formula	symmetry	case	expt.	functional	remark	result
Zn5MgSe3Te3	P3m1	point defect Se_i (q = 0), 36 atoms per supercell	-	PBEsol	-	largest displacement of a host atom 1.307 Å
C15b Ni5Zr	-	-	-	r2SCAN	-	largest local magnetic moment (spin contribution) 0.689 Bohr magnetons
In2Sc3N5	Immm	(010) face, 4.5 Å slab	-	rev-vdW-DF2	-	calculated direct band gap 1.414 eV
Hf2SnZrSi2O12	C2	-	-	MACE-MPA-0 (machine-learned potential)	-	enthalpy of formation -2.9 eV atom⁻¹
half-Heusler NiHfSi	-	-	-	SevenNet-0 (machine-learned potential)	-	mean atomic volume 16 A^3/atom
Ni2Si	Pnma	(100) surface, 7.4 Å film	Ni2Si (Pnma): work function 4.79 eV (polycrystal)	PBEsol	-	vacuum work function 4.8 eV
4H-copper	-	(0001) face, 10.3 Å slab	Cu (Fm-3m): mean surface energy 1.72 J/m² (at melting point)	PBEsol	-	γ_surf 1.6 J m-2
Si7Ge	Cm	-	-	PBEsol	-	mean atomic volume 20 A^3/atom
Hf3O8	Cmmm	-	-	PBE	-	mean atomic volume 14 A^3/atom
FeNi2O4	Fd-3m	-	-	PBE	doubtful	unit-cell parameter a 8.111 Å; density ρ 5.906 g cm⁻³; mean nearest-neighbour distance 1.863 Å; mean Fe–neighbor distance (4 nearest neighbors) 1.809 Å
Zr2SrBaO6	P4/mmm	-	-	r2SCAN	-	unit-cell parameter a 4.178 Å; c-axis lattice parameter 8.356 Å; density ρ 5.731 g cm⁻³; mean nearest-neighbour distance 2.253 Å; mean Sr–neighbor distance (12 nearest neighbors) 2.929 Å
Ni3Hf	R-3m	(0001) face, 12.7 Å slab	-	r2SCAN+rVV10	-	density of states within about 0.2 eV of the Fermi energy 0.415 states/eV per atom
AuAg	R-3m	(11-20) surface, 7.2 Å film	-	EAM (force field)	-	γ_surf 1.1 J m-2
CdMgTe2	R3m	(11-20) face, 4.6 Å slab	-	LDA	doubtful: it includes the strain energy of another functional's geometry	γ_surf 0.4 J m-2
Ga2TlLa3In3	P3	point defect Cd_Ga (next to 3 In and 6 La), 1 in every 6 substituted	-	PET-OMat-S (machine-learned potential)	-	energy of substitution 0.5 eV
orthorhombic nickel monogermanide	Pnma	(010) face, 7.0 Å slab	-	PBEsol	doubtful: it includes the strain energy of another functional's geometry	γ_surf 1.7 J m-2
zinc germanium dinitride	R3m	-	ZnGeN2 (Pna21): highest zone-centre phonon 785.9 cm⁻¹ (single crystal, polarized micro-Raman)	SevenNet-l3i5+D3(BJ) (machine-learned potential)	without LO-TO splitting	highest phonon wavenumber at q = 0 (without LO–TO splitting) 770 cm⁻¹
tantalum monoboride	-	(001) surface slab, thickness ≈ 8 Å, W substituted for the outermost Ta	-	r2SCAN	-	density of states within about 0.2 eV of the Fermi energy 0.487 states/eV per atom
Sn2Ge3Si3	P1	Ga substituting for Si (site 4 of 6), 1 in 12	-	PBE	-	density of states within about 0.4 eV of the Fermi energy 0.117 states/eV per atom
In4P3As	Cm	-	-	PBEsol	-	compression modulus 65 GPa
MoBaS3	P63/mmc	(10-10) face, 5.8 Å slab	-	PBEsol	-	vacuum work function 3.6 eV
TiWO4	Imm2	-	-	r2SCAN	-	density of states within about 0.2 eV of the Fermi energy 0.283 states/eV per atom
Al4As3Bi	P3m1	point defect V_Al (q = 0) (site 3 of 4), 32 atoms per supercell	-	HSE06	-	largest local magnetic moment (spin contribution) 0.169 Bohr magnetons
NiCo3Si8	Cmmm	point defect Si_Co (q = 0) (site 2 of 2), relative to the pure elements, supercell of 24 atoms	-	LDA	doubtful: it includes the strain energy of another functional's geometry	ΔEf 2.7 eV
Nb3TaN4O4	Cm	-	-	PBEsol	doubtful	hole conductivity effective mass (directional harmonic mean) 1.222 m₀
GaInP2	Pmn21	-	-	PET-OMAD-S+D3(BJ) (machine-learned potential)	-	mean atomic volume 22 A^3/atom
normal spinel dizinc stannate	-	point defect N_O, x_N = 12.5%	-	PBE	-	total spin moment per cell 1 Bohr magnetons; largest local magnetic moment (spin contribution) 0.448 Bohr magnetons
SnGeSeTe	R3m	(11-20) surface, 4.2 Å film	-	HSE06@PBE	-	valence band maximum below the vacuum level 4.9 eV
Zr3Al	Pm-3m	(111) surface, 7.6 Å film	-	r2SCAN	-	vacuum work function 4.0 eV
monoclinic chromic chloride	-	two-dimensional structure, layer count 1	-	HSE06	-	valence band maximum below the vacuum level 8.5 eV
In2CuAu3	P4mm	point defect Hg_Au (next to 1 Au, 4 Cu and 5 In), 1 in every 12 substituted	-	r2SCAN	-	unit-cell parameter a 3.638 Å; c-axis lattice parameter 8.444 Å; ⟨d⟩ from the doped site to its 10 NNs 2.947 Å; relative variation of the volume per atom 1.885 %
sillimanite (Al2SiO5)	Pnma	point defect V_O (q = 0) (next to 3 Al), relative to the pure elements, supercell of 32 atoms	-	LDA	doubtful: it includes the strain energy of another functional's geometry	ΔEf 7.4 eV